Crystal; Space group; System; Theory; Remark; Result; lab value
HgTl intermetallic; -; (110)-oriented film, about 11 Å thick; PBEsol; -; "unit-cell parameter a 3.748 Å; b-axis lattice constant 5.300 Å; average nearest-neighbor distance 3.201 Å; height difference Δz between the highest and lowest atoms 8.013 Å"; -
YSc₄CuS₈ (yttrium scandium copper sulfide); R3m; neutral V_Sc (4-fold site), 28-atom cell; r²SCAN; -; "calculated largest eigenvalue gap in the neighborhood of the Fermi level 1.678 eV; calculated occupied-unoccupied gap 0.000 eV"; -
NiAs-type ScTe; P63/mmc; Sn substituting for Sc, 1 in 24; HSE06; -; energy of substitution 3.06 eV; -
GeS; P6₃mc; 2D form, 3 layers; rev-vdW-DF2; doubtful; electron affinity 5.86 eV; GeS (Pnma): electron affinity 4.11 eV (photoemission ionisation energy minus band gap)
KCdCl₃ (potassium cadmium chloride); Imma; Ga_Cd, 1 in 6; LDA; doubtful: it includes the strain energy of another functional's geometry; energy of substitution 0.74 eV; -
Ti₂Mo₂N₃ (titanium molybdenum nitride); I4/mmm; neutral V_N (next to 2 Mo and 4 Ti), 35-atom cell, from the pure elements; r²SCAN; -; ΔEf 2.68 eV; -
In3AlSb2As2; Amm2; -; PBEsol; -; ΔEf -0.13 eV/atom; -
ZrSn₄S₂Se₈; Cm; -; SevenNet-0+D3(BJ) (machine-learned potential); -; "arithmetic mean of the Voigt and Reuss shear moduli 13.61 GPa; E_VRH 35.54 GPa; Hill-averaged Poisson ratio 0.306"; -
LaYAsSb (112̄0) surface; R3m; 6.5 Å film; PBEsol; -; work function 3.67 eV; -
alpha-NbO2; I41/a; neutral O vacancy (site 3 of 4), 48-atom cell, O-rich; LDA; doubtful: it includes the strain energy of another functional's geometry; ΔEf 6.91 eV; -
SnGe₂Si₃N₈; Imm2; neutral V_N (next to 2 Ge and 2 Si), 28-atom cell; HSE06; doubtful; "calculated largest eigenvalue gap in the neighborhood of the Fermi level 0.737 eV; net spin magnetization integrated over the cell 0.000 μB; max. atomic spin moment ms 0.000 μB"; -
SrMn₂F₆ (strontium manganese fluoride); C2/m; (010) surface plane, 6.1 Å film; r2SCAN+rVV10; not the ground state; net magnetic moment μ 1.11 μB/atom; -